Benchmark for RhSn4 (P3121)

### Lattice constant c
| source | value | notes |
|---|---|---|
| r2SCAN | 8.653 Å | calculated |
| experiment | 8.616 Å | single crystal, 300 K, X-ray diffraction |
| experiment | 8.614 Å | single crystal, single-crystal X-ray diffraction |

### Lattice constant a
| source | value | notes |
|---|---|---|
| r2SCAN | 6.835 Å | calculated |
| experiment | 6.784 Å | single crystal, 300 K, X-ray diffraction |
| experiment | 6.774 Å | single crystal, single-crystal X-ray diffraction |

### Debye temperature
| source | value | notes |
|---|---|---|
| r2SCAN | 256 K | calculated |
| experiment | 270 K | single crystal, calorimetric, low-temperature specific heat |